Within HISS, Ni7Pd9 (I4/mmm, no. 139) (remark: doubtful: it relaxed to a cell whose proportions differ from the given one's by over 8%) is found to have a net magnetization of 0.18 μB/atom.

fluorotribromomethane (Pnma, no. 62) was studied in PET-OMAD-S+D3(BJ) (machine-learned potential) (remark: without LO-TO splitting), where its highest optical phonon frequency at Γ equals 1049 cm⁻¹.

Within PET-MAD-S 1.6 (machine-learned potential), RhGa (P213) (+1% biaxial strain in the (001) plane) is found to have a volume per atom of 14.2 Å^3/atom. When unstrained RhGa (Pm-3m) is measured, the volume is 13.55 Å³/atom (diffraction).

Within r²SCAN, CrMoPt2Ni12 (Cmmm, no. 65) is found to have a net magnetization of 0.41 μB/atom.

Within PBEsol, Ta2Rh3 (I4/mmm, no. 139) is found to have a calculated density of 14.46 g/cc, a mean nearest-neighbor separation of 2.643 angstrom, a unit cell dimension a of 3.282 angstrom, a cell parameter along the c axis of 14.30 angstrom and a mean Ta-site bond distance (CN = 14) of 2.910 angstrom.

C10H10O4Te2 (P-1) was studied in LDA, where its theoretical bandgap energy equals 2.29 eV.

ZnNbF6 (Fm-3m, no. 225) (-1.5% biaxial strain in the (001) plane, other dimensions held) was studied in PBEsol (remark: doubtful: the average over energy may be far from the value at the Fermi level itself, and can even change the other way), where its DOS near E_F (about ±0.2 eV) equals 1.795 states/eV per atom.

Within r²SCAN, D019 Ti3Sn is found to have a unit cell dimension a of 5.891 angstrom, a cell parameter along the c axis of 4.753 angstrom, a calculated density of 6.099 g/cc and a mean nearest-neighbor separation of 2.916 angstrom. Measurements on it find a = 5.916, c = 4.764 Å (D0_19, Ni3Sn type) and a density of 6 g/cm³.